{"compound": "SnSi3", "space_group": "P3m1", "system": "+1.6% biaxial strain in the (0001) plane", "method": "DFT (r2SCAN)", "computed energy band gap [eV]": 0.16}
{"compound": "CuIr", "space_group": "P-6m2", "method": "PET-OMAD-S (machine-learned potential)", "formation enthalpy [eV/atom]": 0.10}
{"compound": "Hf2MnCo", "space_group": "P4/mmm", "system": "P4/mmm order with 67% unlike pairs", "method": "RPBE", "average DOS within approximately ±0.4 eV of the Fermi level [states/eV per atom]": 0.789}
{"compound": "monoclinic Nb6C5", "space_group": "C2/m", "method": "DFT-PBE", "formation enthalpy [eV/atom]": -0.66}
{"compound": "In2Ga3AlP6", "space_group": "Cm", "system": "ε = +3% along [010], all other strain components zero", "method": "DFT-PBEsol", "⟨dNN⟩ [Å]": 2.404, "shortest In–X distance (X in the first shell) [Å]": 2.533, "longest center-to-vertex distance in the In coordination polyhedron [Å]": 2.561}
{"compound": "Pt3NiSi4", "space_group": "Cmc2_1", "system": "(001) plane strained biaxially by -1%", "method": "DFT-PBEsol", "longest center-to-vertex distance in the Ni coordination polyhedron [Å]": 2.851, "strain component in the direction normal to (001) [%]": 0.946}
{"compound": "Cs2NaLaCl6", "space_group": "I4/mmm", "method": "HSE06@PBE", "computed energy band gap [eV]": 6.63}
{"compound": "tetragonal ZrO2", "system": "uniaxially strained by -1% along [001]", "measured": "unstrained ZrO2 (tetragonal, P42/nmc): highest zone-centre phonon = 648 cm⁻¹ (powder, Raman spectroscopy)", "method": "rigid-ion Morse (force field)", "remark": "doubtful; without LO-TO splitting", "highest-frequency Γ mode without LO–TO splitting [cm⁻¹]": 743}
{"compound": "GeSi2O6", "space_group": "C222", "system": "-0.75% uniaxial strain along [001]", "method": "DFT (LDA)", "V/N [A^3/atom]": 14.5}
{"compound": "ordered InSb0.5As0.5", "space_group": "P-4m2", "system": "uniaxially strained by +1.5% along [001]", "method": "DFT-PBE", "mean transverse normal strain [%]": -0.501}
{"compound": "HfCrSb2", "space_group": "P-3m1", "system": "(0001) plane strained biaxially by +1%", "method": "DFT-PBEsol", "average DOS within approximately ±0.4 eV of the Fermi level [states/eV per atom]": 0.577, "maximum spin magnetic moment on a single atom [μB]": 2.722, "strain energy [meV atom⁻¹]": 1.286, "mean in-plane stress σ∥ (positive = tensile) [GPa]": 0.904}
{"compound": "CdPb3O4", "system": "sheet, +1.6% biaxial strain in its plane", "method": "DFT (LDA)", "ionization energy [eV]": 4.40}